DFT results

Within r2SCAN+rVV10, BaBi₂O₄Cl (Cmmm) is found to have a ΔEf of -1.67 eV/atom.
Within DFT-r2SCAN, La₂VReO₆ (P2₁/c) is found to have a volume of 12.6 Å³ per atom.
Li₂HfS₃ (C2/m) was studied in DFT-HSE06, where its theoretical band gap Eg equals 2.54 eV.
YNi₂Ge₃ (I4/mmm) was studied in DFT-r2SCAN, where its ΔEf equals -0.59 eV/atom.
NaCaVF₅ (Pmc2₁) was studied in r2SCAN+U, where its total magnetic moment per atom equals 0.00 μB per atom.
Within HSE06 with spin-orbit coupling, Pb₃Te₂Se (Imm2) is found to have a minimum direct gap minus fundamental gap from HSE06 with spin-orbit coupling of 0.02 eV and a HSE06 energy gap without minus with spin-orbit interaction of 0.72 eV.
CrFeB3 (Cmcm) was studied in DFT-r2SCAN, where its density ρ equals 5.94 g/cm³, its energy relative to competing phases equals 9 meV per atom, its cohesive energy per atom equals 5.65 eV/atom and its density of states at the Fermi energy equals 0.30 per eV per atom.
LaMgAuSb₂ (P3m1) was studied in PBE0, where its ΔEf equals -0.86 eV/atom.
Within r2SCAN+rVV10, BaRuO₃ (Cmcm) is found to have a total magnetic moment per atom of 0.00 μB per atom. As measured, BaRuO3 (3C cubic perovskite, Pm-3m) has a saturation moment per atom of 0.16 μB.
Within r2SCAN+rVV10, Cs₃AuPbGe₃ (P2₁/m) is found to have a density ρ of 5.70 g/cm³ and a cohesive energy per atom of 3.01 eV/atom.
SiSe₂ (Ibam) was studied in DFT-r2SCAN, where its volume equals 30.6 Å³ per atom. In experiments on SiSe2 (Ibam), the volume is 28.25 Å³/atom (diffraction).
Within DFT-r2SCAN, Tl₃CuF₆ (C2/m) is found to have a volume of 17.2 Å³ per atom.
BaV(PO4)2 (C2/m) was studied in r2SCAN+rVV10, where its volume equals 13.3 Å³ per atom.
Within DFT-r2SCAN, NbMnZn (P6̄2m) is found to have a maximum magnetic moment on an individual atom of 3.34 μ_B, a net magnetization of 0.53 T, a magnitude of the spin polarization at the Fermi level of 36 % and a ferromagnetic stabilization energy relative to the lowest competing magnetic order of 69.2 meV per magnetic atom.
Within DFT (LDA), SrPb₂(PF₆)F₅ (P1) is found to have a density ρ of 5.40 g/cm³.
Within DFT-PBE, Cs₂LiNdF₆ (Fm3̄m) (remark: 4f moments left out) is found to have a total magnetic moment per atom of 0.00 μB per atom.
Within DFT-r2SCAN, Zr₂Be₃Si (P6̄m2) is found to have a total magnetic moment per atom of 0.00 μB per atom.
Rb₂PtS₂ (Immm) was studied in DFT-PBE, where its density ρ equals 5.24 g/cm³, its energy relative to competing phases equals -74 meV per atom and its cohesive energy per atom equals 3.56 eV/atom.
HfNi₂Be₃ (P6/mmm) (nonmagnetic calculation) was studied in DFT-r2SCAN, where its volume equals 11.0 Å³ per atom.
W₂O₂Te₃Se₄Cl₈ (Cc) was studied in r2SCAN+rVV10, where its theoretical band gap Eg equals 0.84 eV.
NbPdP₈ (P3̄1c) was studied in DFT-PBEsol, where its total magnetic moment per atom equals 0.00 μB per atom.
Cr₂Te₃ (P3̄1c) was studied in DFT-r2SCAN, where its density ρ equals 6.28 g/cm³, its energy relative to competing phases equals -8 meV per atom, its cohesive energy per atom equals 3.22 eV/atom and its density of states at the Fermi energy equals 0.23 per eV per atom. Experimentally, it has a density of 7 g/cm³.
LaRhSb (Pnma) was studied in DFT-PBE, where its volume equals 23.7 Å³ per atom.
MgVICl₃ (P2/m) was studied in r2SCAN linear response, Monte Carlo, where its antiferromagnetic ordering temperature T_N from linear-response exchange parameters equals 256 K.